C5H9Cl4Hg2NO2 (P1): theory against experiment

### Volume
| source | value | notes |
|---|---|---|
| HSE06+D3 | 13.84 Å³/atom | calculated |
| r2SCAN+D3(BJ) | 13.32 Å³/atom | calculated |
| SevenNet-0+D3(BJ) (machine-learned potential) | 13.65 Å³/atom | calculated |
| experiment | 13.73 Å³/atom | 293 K, diffraction |